Within r²SCAN, ZnCd₃Mg₂O₆ [P2/m] (uniaxial strain ε = -1% along [010]) is found to have a longest distance from O to its first shell of neighbours of 2.544 Å and a mean transverse strain of 0.311 %.
RbLiSe [P4/nmm] (-1.2% uniaxial strain along [100]) was studied in PBE0@PBE, where its theoretical band gap equals 4.09 eV.
ScNi2Ga [Cmcm] was studied in HSE12s, where its density of states within about 0.2 eV of the Fermi level equals 0.466 states/eV per atom.
TcF₆ [P-31m] was studied in rev-vdW-DF2, where its density of states within about 0.2 eV of the Fermi level equals 1.709 states/eV per atom.
Within r2SCAN+D3(BJ), Nb₂PdSe₆ [C2/m] ((100) biaxial strain, ε_∥ = -1.5%, ε_⊥ = 0) is found to have a density of states within about 0.2 eV of the Fermi level of 0.164 states/eV per atom, an energy relative to the unstrained cell of 4.756 meV/atom and a mean in-plane stress, positive in tension of -2.364 GPa.
C4H6O2Te2 [P-1] was studied in DFT-LDA (remark: doubtful: it includes the strain energy of another functional's geometry), where its formation energy equals -0.37 eV/atom.
Within r²SCAN, Rh₃Ta [P6₃/mmc] is found to have a volume of 14.4 Å³/atom. As measured, Rh3Ta (Pm-3m) has a volume of 14.38 Å³/atom (diffraction).
Within vdW-DF3-opt2, RhSc₂Mg [P4/mmm] is found to have a bulk modulus of 69 GPa.
Pt₇Mo₆ [R-3m] was studied in GGA-PBEsol, where its density equals 15.96 g/cm³, its mean distance to the nearest neighbour equals 2.596 Å, its lattice constant a equals 5.105 Å, its lattice constant c equals 26.84 Å and its mean distance from the Mo site to its first shell of neighbours equals 2.973 Å.
LiNbO3-type TiZnO₃ was studied in rigid-ion Morse (force field), where its volume equals 10.1 Å³/atom.
Pt₆Rh₂Mn [C2/m] was studied in SevenNet-0 (machine-learned potential) (remark: not the ground state), where its shear modulus (Hill average) equals 45.35 GPa, its Young's modulus (Hill average) equals 126.5 GPa, its Poisson's ratio (Hill average) equals 0.395, its longitudinal speed of sound in a polycrystal equals 3.846 km/s, its transverse speed of sound in a polycrystal equals 1.603 km/s and its elastic Debye temperature equals 219.1 K.
Within PBEsol+DMFT, Ni₂CoMo [P4/mmm] is found to have a largest lasting moment of a d shell in the paramagnet of 0.337 μB, a largest instantaneous moment of a d shell of 1.796 μB and a mass enhancement of the quasiparticles of 1.369.
Sn₄Pd₂Ag [R-3m] was studied in HSE (remark: doubtful: it includes the strain energy of another functional's geometry), where its formation energy equals -0.36 eV/atom.
Within GGA-PBEsol, ordered Rb₀.₅K₀.₅GeH₃ [Pm] is found to have a bulk modulus of 13 GPa.
Within r²SCAN, ZnPtHfMg [P4₂/mmc] (biaxially strained by +1.2% in the (001) plane) is found to have a volume of 17.1 Å³/atom.
ZnPt₄Fe [P4/mmm] was studied in rev-vdW-DF2 (remark: doubtful: it includes the strain energy of another functional's geometry), where its formation energy equals -0.27 eV/atom.